Q: What does r²SCAN with independent particles and HSE06's gap, at long wavelengths give for tetragonal ZnSi7As2 (I-4m2, No. 119)?
A: The long-wavelength birefringence in the independent-particle approximation is 0.026 and the long-wavelength refractive index (IPA) is 3.31.

Q: What does r²SCAN+D4 give for Y3N2F2 (Cmcm) (remark: the magnetic order is undecided)?
A: The magnetic moment is 0.08 μB per atom.

Q: What does r²SCAN give for tetragonal WBa2NaO4N (P4mm, No. 99)?
A: The volume per atom is 15.7 A^3/atom.

Q: What does r²SCAN+U give for monoclinic Ag2Zn2FeP3O12 (Cc, No. 9) (temperature: 300)?
A: The four-phonon contribution to the total scattering rate of heat-carrying phonons at 300 K (BTE, r2SCAN+U) is 15.4 % and the Λ_50 (r2SCAN+U phonon BTE, 300 K) is 4.0 nm.

Task: estimate the phonons alone in r²SCAN, at 300 K result for hexagonal TiScB4 (P6/mmm, No. 191) (spin-orbit: if heavy).
Answer: resistivity due to electron-phonon scattering at 300 K 7.11 μΩ·cm and electron MFP at 300 K (r²SCAN, incl. SOC correction if any) 17.3 nm

Task: estimate the r²SCAN result for cubic WTa7 (Im-3m, No. 229).
Answer: volume per atom 17.7 A^3/atom

Q: What does r²SCAN+rVV10 give for tetragonal SnCo2Hf2Te (P-4m2, No. 115) (temperature: 300)?
A: The r2SCAN BTE lattice thermal conductivity along c at 300 K is 18.23 W/m·K.

Task: estimate the r²SCAN+U result for orthorhombic TiFe2O5 (Pbcn, No. 60).
Answer: ρ_calc 4.70 g/cm^3
Experimentally, TiFe2O5 (pseudobrookite, Cmcm) has a density of 4.36 g/cm³.

Q: What does vdW-DF3-opt2 give for tetragonal Y2CaTe8Se2 (P-4m2, No. 115)?
A: The volume per atom is 29.7 A^3/atom.

Task: estimate the r²SCAN+rVV10 result for triclinic Ti2P4O13S (P1, No. 1).
Answer: volume per atom 13.4 A^3/atom

Task: estimate the r²SCAN result for antifluorite Li2S(331) surface.
Answer: E_surf 0.53 J m⁻²

Task: estimate the r²SCAN result for half-Heusler PdLuSb.
Answer: compression modulus 102 GPa

Q: What does r²SCAN+rVV10 give for triclinic Rb2Cs2Te3S3(11-2) surface (P1, No. 1) (remark: perhaps lowered by a distortion)?
A: The E_surf is 0.31 J m⁻².

Task: estimate the a learned potential, harmonic, on a structure that the potential relaxed and DFT didn't result for tetragonal NiHf4Si (I422, No. 97).
Answer: frequency of the softest zone-centre optic mode with a machine-learning interatomic potential (negative when imaginary) 70 cm^-1, highest Γ-point phonon frequency without LO-TO splitting (machine-learning potential) 347 cm^-1, lowest vibrational wavenumber among modes that double the unit cell (machine-learned force field, negative when imaginary) 53 cm^-1, frequency of the most unstable phonon mode with a machine-learned interatomic potential (negative, or 0 if all modes are stable) 0 cm^-1, highest phonon frequency from a machine-learned interatomic potential 347 cm^-1 and average phonon frequency from a machine-learning interatomic potential 148 cm^-1

Q: What does r²SCAN give for rhombohedral Al5Pd2AgO10H2 (R-3m, No. 166)?
A: The formation energy from the elements is -2.31 eV per atom.

Q: What does HSE06 give for orthorhombic AlAgO2 (Pna2_1, No. 33)?
A: The computed smallest direct band-gap energy E_g,dir is 2.64 eV and the computed E_g (with SOC) is 2.35 eV.
In the lab, it shows a band gap of 2.95 eV (powder).